First-principles data

LDA predicts that RhCo₃ (P2₁/m) ((100) in-plane biaxial strain of -3%) has a net magnetization of 1.09 Bohr magnetons per atom.
PBE gives MnCo₂GaC (P4/mmm) a net magnetization of 0.51 Bohr magnetons per atom.
LAK gives CoAl (cobalt aluminide) (R3̄m) ((0001) in-plane biaxial strain of -1%) a net magnetization of 0.74 Bohr magnetons per atom.
PBEsol gives tetrataenite (NiFe) a net magnetization of 1.63 Bohr magnetons per atom. In the lab, Fe0.5Ni0.5 (alloy, Fm-3m) shows a saturation moment per atom of 1.56 μB (single crystal, 300 K, disordered, volume magnetization).
PBE gives C14 NbCo2 (P63/mmc) (remark: doubtful) a net magnetization of 0.46 Bohr magnetons per atom.
LDA gives pyrophanite (manganese titanate) (R3̄) ((0001) in-plane biaxial strain of -4.5%) a net magnetization of 0.00 Bohr magnetons per atom.
PBEsol gives Pb₂SbVO₆ (Amm2) a net magnetization of 0.14 Bohr magnetons per atom.
PBE predicts that K₂MoCl₆ (potassium hexachloromolybdate(IV)) (Fm3̄m) ((111) in-plane biaxial strain of +1.5%) has a net magnetization of 0.22 Bohr magnetons per atom.
PBEsol predicts that Fe₂PdPt₃Ni₂ (Pmmm) has a net magnetization of 1.19 Bohr magnetons per atom.
PBE predicts that In₃V₃As₈ (Pm) has a net magnetization of 0.05 Bohr magnetons per atom.
PBE+U gives NaNiSbO₄ (Imma) a net magnetization of 0.00 Bohr magnetons per atom.
PBE gives PrMnCo (Ima2) ((001) in-plane biaxial strain of -1.2%) (remark: doubtful) a net magnetization of 0.00 Bohr magnetons per atom.
rSCAN predicts that Co₇Si₄ (P6̄m2) has a net magnetization of 0.53 Bohr magnetons per atom.
HSEsol gives a nanosheet of MnFeSSe (-1.2% in-plane uniaxial strain perpendicular to the shortest lattice vector) (remark: doubtful) a net magnetization of 0.25 Bohr magnetons per atom.
AM05 gives Ni3Ir (Pmm2) (on the lattice of Ru3Ir) a net magnetization of 0.65 Bohr magnetons per atom.
r2SCAN+rVV10 predicts that FeCoNi (P3m1) has a net magnetization of 1.75 Bohr magnetons per atom. Experiment gives Fe0.333Co0.333Ni0.333 (alloy, Fm-3m) a saturation moment per atom of 1.702 μB (5 K, SQUID magnetometry).